DFT results

DFT-PBE run on Cr3Li2NbO8 in R-3m, lattice parameters set to Li2Ti3NbO8 values finished: net magnetization = 0.64 μB per atom
DFT-r2SCAN run on Hf3O8Si in Immm, Imm2-type ordering finished: calculated energy gap = 3.35 eV
PW91 run on SrAl2ZrO6 in R32 (remark: doubtful: it includes the strain energy of another functional's geometry) finished: heat of formation = -3.10 eV/atom
DFT-PBE run on C2CdCoS6 in R-3 finished: net magnetization = 0.10 μB per atom
DFT-PBEsol run on Ba2LaO6Ta in C2/m, +1% biaxial strain parallel to (001) finished: reciprocal of the direction-averaged inverse hole effective mass = 1.579 mₑ, energy relative to the unstrained structure = 1.594 meV atom⁻¹, average in-plane stress (tensile positive) = 1.728 GPa
PET-OMat-S (machine-learned potential) run on Fe3Mo3Sn6Zr in Cmm2 finished: mean atomic volume = 18.4 Å^3/atom
DFT-PBEsol run on ordered HgSe0.75Te0.25 in Pmm2 (remark: without LO-TO splitting) finished: highest optical phonon frequency at Γ = 168 1/cm
PBE+D2 run on GeSc4Te7 in P-3m1 finished: conduction-band effective mass = 0.58 mₑ
DFT-r2SCAN run on AgGeLa3S7 in P6_3, -2% biaxial strain parallel to (0001) finished: mean atomic volume = 22.9 Å^3/atom
HSE03 run on In2P3Tl in I-4m2 finished: calculated energy gap = 0.37 eV
MACE-MPA-0 (machine-learned potential) run on ordered Ta0.5Nb0.5W in P2/m, -2% biaxial strain parallel to (001) finished: energy relative to the unstrained structure = 14.70 meV atom⁻¹, average in-plane stress (tensile positive) = -7.154 GPa
MS2 run on Al6N5P in P3m1 finished: density of states within about 0.4 eV of the Fermi energy = 0.048 states/eV per atom
PBE0@PBE run on NaSi in I41/acd finished: calculated energy gap = 1.95 eV
DFT (LDA) run on β-InSe, -3% biaxial strain parallel to (0001) finished: calculated energy gap = 0.83 eV [observed: unstrained InSe (P63/mmc): band gap 1.28 eV]
vdW-DF-cx run on AgAlO2 in P4/mmm (remark: doubtful) finished: density of states within about 0.2 eV of the Fermi energy = 0.148 states/eV per atom
mBJ run on Li2MoO6Zr in R-3 finished: calculated energy gap = 2.84 eV
LDA (VWN)+U run on Br2Cl2MnNi in C2/m finished: net magnetization = 1.17 μB per atom
DFT-PBE run on B6Fe3Ni20 in Fm-3m finished: mean atomic volume = 9.8 Å^3/atom
DFT-PBEsol run on O6RuSr2Zr in I4/m, -4.5% biaxial strain parallel to (001) finished: net magnetization = 0.20 μB per atom
DFT-PBE run on Hg2N2Zn in I4/mmm finished: density of states within about 0.2 eV of the Fermi energy = 0.232 states/eV per atom
DFT-PBEsol run on LaNbSe4 in P-4m2, under an applied pressure of 1.5 GPa finished: mean atomic volume = 24.5 Å^3/atom
PET-OMat-S (machine-learned potential) run on La2CrFeO6 in Fm-3m (remark: not the ground state) finished: polycrystalline P-wave velocity = 5.037 km s⁻¹, polycrystalline shear wave velocity = 3.648 km s⁻¹, elastic Debye temperature θ_D = 509.5 K
DFT-PBE run on rock-salt SnTe finished: mean atomic volume = 32.7 Å^3/atom [observed: volume 31.11 Å³/atom (diffraction)]
PET-OMat-S+D3(BJ) (machine-learned potential) run on MgZrN2 in R-3m finished: C44 = 99.01 GPa, Poisson's ratio (Voigt–Reuss–Hill average) = 0.214, polycrystalline P-wave velocity = 8.258 km s⁻¹, polycrystalline shear wave velocity = 4.979 km s⁻¹, elastic Debye temperature θ_D = 730.8 K